Calculated properties

When orthorhombic TiPd martensite is calculated with r2SCAN0, the lattice constant a is 4.511 angstrom, the unit-cell parameter b is 2.829 angstrom and the c is 4.854 angstrom. Experiment gives TiPd (Pmma) a = 4.55 Å (powder, X-ray diffraction, on the paper's own axes).
When Pd2Ga (space group Pnma) is calculated with DFT (LDA), the lattice constant a is 5.424 angstrom, the unit-cell parameter b is 4.001 angstrom and the c is 7.694 angstrom. Experiment gives it a = 5.493, b = 4.064, c = 7.814 Å (diffraction, on the paper's own axes).
When Ni2TiAl (space group Fm-3m) is calculated with DFT (LDA), the lattice constant a is 5.768 angstrom. In experiments on it, a = 5.87 Å.
We ran DFT (PBE) on LBO (LiB3O5) and found that its lattice constant a is 8.511 angstrom and its c is 5.256 angstrom. Measurements on it find a = 8.444, b = 7.377, c = 5.189 Å (173 K, diffraction, on the paper's own axes).
We ran DFT (PBEsol) on Magnéli phase V5O9 and found that its lattice constant a is 5.440 angstrom, its unit-cell parameter b is 6.976 angstrom, its c is 8.300 angstrom, its lattice angle α is 69.15 deg, its ∠(a, c) is 75.27 deg and its γ is 70.69 deg. Experiment gives it a = 5.47 Å (four-circle X-ray diffraction, on the paper's own axes).
When Fe2B2O5 (space group P-1) is calculated with MS2, the lattice constant a is 3.282 angstrom, the unit-cell parameter b is 6.083 angstrom, the c is 9.310 angstrom, the lattice angle α is 104.03 deg, the ∠(a, c) is 90.62 deg and the γ is 91.82 deg. As measured, it has a = 3.231, b = 6.157, c = 9.355 Å (single crystal, single-crystal diffraction, on the paper's own axes).
When NaMnF3 (space group Pnma) is calculated with vdW-DF2, the lattice constant a is 5.832 angstrom, the unit-cell parameter b is 8.134 angstrom and the c is 5.602 angstrom. Measurements on NaMnF3 (Pnma) find a = 5.747, b = 8.004, c = 5.548 Å (diffraction, on the paper's own axes).
When Ag2PdO2 (space group Immm) is calculated with B3LYP, the lattice constant a is 3.083 angstrom, the unit-cell parameter b is 4.467 angstrom and the c is 10.944 angstrom. When it is measured, a = 3.008, b = 4.555, c = 9.898 Å (diffraction, on the paper's own axes).
We ran r2SCAN+D4 on L12 Cu3Au (space group Pm-3m) and found that its lattice constant a is 3.719 angstrom. Measurements on it find a = 3.74 Å (ordered cubic).
We ran r2SCAN+rVV10 on LiClO4 (space group Pnma) and found that its lattice constant a is 8.614 angstrom, its unit-cell parameter b is 6.657 angstrom and its c is 4.774 angstrom. Experiment gives it a = 8.645, b = 6.851, c = 4.825 Å (173 K, diffraction, on the paper's own axes).
When B2 PdAl (space group Pm-3m) is calculated with OFR2, the lattice constant a is 3.042 angstrom. Measurements on it find a = 3.053 Å (B2, high-temperature phase, 560-700 C).
We ran HSEsol on EuCdGeS4 (space group Ama2) and found that its lattice constant a is 10.212 angstrom, its unit-cell parameter b is 10.108 angstrom and its c is 6.387 angstrom.
When Mn3Sn (space group P63/mmc) is calculated with rVV10, the lattice constant a is 5.462 angstrom and the c is 4.354 angstrom. Measurements on it find a = 5.674, c = 4.537 Å (Ni3Sn (D0_19) type, Sn-saturated at 475-635 C, X-ray diffraction).
We ran revTPSS on ilmenite-type MgSiO3 and found that its lattice constant a is 4.756 angstrom and its c is 13.618 angstrom. Experiment gives MgSiO3 (R-3) a = 4.728, c = 13.558 Å (single crystal, single-crystal X-ray diffraction).
We ran RPBE on Ta2NiS5 (space group Cmcm) (remark: it relaxed far from the starting structure) and found that its lattice constant a is 3.463 angstrom, its unit-cell parameter b is 15.795 angstrom and its c is 15.328 angstrom. Experimentally, it has a = 3.415, b = 12.146, c = 15.097 Å (orthorhombic, earlier experimental structure determination, on the paper's own axes).
We ran hybrid DFT (HSE06) on Ba5In4Te4S7 (space group Imm2) and found that its lattice constant a is 4.396 angstrom, its unit-cell parameter b is 39.463 angstrom and its c is 7.434 angstrom. Experiment gives it a = 4.376, b = 39.11, c = 7.345 Å (293 K, diffraction, on the paper's own axes).